compound; symmetry; system; measured; theory; volume per atom [Å³/atom]
cubic SrF2; -; -; volume 16.26 Å³/atom (diffraction); PBEsol; 16
trigonal H2CdO2; No. 164; under biaxial strain of +1% in the (0001) plane; unstrained H2CdO2 (Cm): volume 9.85 Å³/atom (diffraction); PBEsol+D3; 9
rutile-type OsO2; -; -; volume 10.75 Å³/atom (diffraction); PBEsol; 11
vacancy-ordered double perovskite Rb2PtCl6; -; -; volume 26.81 Å³/atom (diffraction); r2SCAN; 28
wurtzite InSb; -; -; InSb (F-43m): volume 34.12 Å³/atom (diffraction); LDA; 33
tetragonal NbWMo; No. 107; -; -; RPBE; 17
delafossite CuRhO2; R-3m; -; volume 11.71 Å³/atom (diffraction); optB88-vdW; 12
cubic CsAu; No. 221; pressure: 1.5 GPa; CsAu (Pm-3m) at ambient pressure: volume 38.71 Å³/atom (diffraction); LDA+SOC; 31
KCl; -; -; volume 31.08 Å³/atom (298 K, diffraction); PBEsol; 30
B3 BeSe; -; -; -; PET-OMAD-S (machine-learned potential); 17
half-Heusler ScNiSb; -; -1.2% axial strain in the [001] direction; -; WC; 18
Na2Te; Fm-3m; -; volume 32.60 Å³/atom (diffraction); PBEsol+D3(BJ); 30